Calculated properties

Sc₂YN₃ in P3̄m1 by GGA-PBEsol (remark: doubtful) -> elastic tensor component C44 148.8 GPa, Voigt-Reuss-Hill Poisson ratio ν_VRH 0.199, isotropic aggregate V_P 8.830 km/s, aggregate shear-wave velocity V_S 5.412 km/s, θ_D from the mean sound velocity 773.2 K
Cu by DFT-LDA -> D(E) averaged from about 0.2 eV below to about 0.2 eV above E_F 0.305 states/eV per atom, Fermi-surface average of v_F 10.86 10⁵ m/s
Ge₄STeSe₂ in Pm, (001)-plane biaxial strain: -1.5%, cell clamped out of plane by GGA-PBEsol -> orientationally averaged effective hole mass (harmonic average) 0.875 m₀
AlScGeO in R3̄m by r2SCAN meta-GGA -> average volume per atom 16.2 A^3/atom
HfTaSi in P3₂12 by r2SCAN meta-GGA -> density ρ 12.19 g/cm3, average nearest-neighbour interatomic distance 2.785 Å, cell length a 5.046 Å, unit-cell edge length c 7.180 Å, mean Hf-site bond distance (CN = 10) 2.874 Å
TaTiBa₂O₆ in P4/mmm, sheared by +2.25% between the [100] and [001] axes by DFT-LDA -> D(E) averaged from about 0.2 eV below to about 0.2 eV above E_F 0.228 states/eV per atom
rutile-type CaBr₂ by PET-OMAD-S (machine-learned potential) -> average volume per atom 32.7 A^3/atom; vs experimental value: CaBr2 (Pnnm): volume = 32.74 Å³/atom (diffraction)
HgCd₄S₅ in P3m1, P3m1-type order, 10% pairs of dissimilar atoms by HSE06@PBE -> theoretical VBM–CBM gap 1.34 eV